First-principles data

* SnSbCl in P3m1, under 2 GPa pressure: rVV10 (remark: doubtful) average DOS within approximately ±0.2 eV of the Fermi level 0.290 states/eV per atom
* A15 Nb3Ir, -1.2% biaxial strain parallel to (001): PET-OMAD-S (machine-learned potential) mean atomic volume 16 Å^3/atom; vs measured: unstrained Nb3Ir (Pm-3n): volume 16.89 Å³/atom (diffraction)